Computed values

compound; symmetry; measured; method; mean atomic volume [A^3/atom]
Tl3Er7In6O24; R-3; -; r2SCAN; 14
SnGe5O12; P-31m; -; r2SCAN; 10
Ca2FeOsO6; Cm; -; r2SCAN+U; 11
Ca2AgN; P-1; -; r2SCAN; 20
Rb3ReO5; P-1; -; r2SCAN0; 21
RuTeSe; P213; -; r2SCAN+rVV10; 20
InBi3; P4/nmm; -; r2SCAN+rVV10; 35
herzenbergite (SnS); -; volume 24.31 Å³/atom (diffraction); r2SCAN; 26
Ca2Tm3As3TeS; Cm; -; r2SCAN; 25
HgAl2Se2; R-3m; -; r2SCAN+rVV10; 26
Mo3GeSi5; Fmm2; -; PBEsol; 14
cubic Ti3Sb; -; volume 17.76 Å³/atom (diffraction); r2SCAN; 18
hexagonal U3O8; -; U3O8 (C222): volume 15.08 Å³/atom (diffraction); r2SCAN; 15
Sn8Ge3Si; P-4; -; r2SCAN; 32
Rh3SbS6; R3; -; r2SCAN; 18
GaGeAsSe; R3m; -; r2SCAN+rVV10; 24
Zn4As2Br3; Pa-3; -; r2SCAN; 24
NaAsS2; Cc; NaAsS2 (P21/c): volume 23.13 Å³/atom (diffraction); r2SCAN+rVV10; 23
Be2SnGeP4; I-42m; -; r2SCAN; 19
BaTcO3; Pm-3m; -; r2SCAN; 13
ordered BeSe0.5S0.5; P-42c; -; r2SCAN; 16
AlC2N; R3m; -; HSE06; 8
Li2LuCu2Te4; R-3m; -; r2SCAN+D4; 24
TiNb4MoAlSn; Pmm2; -; r2SCAN; 17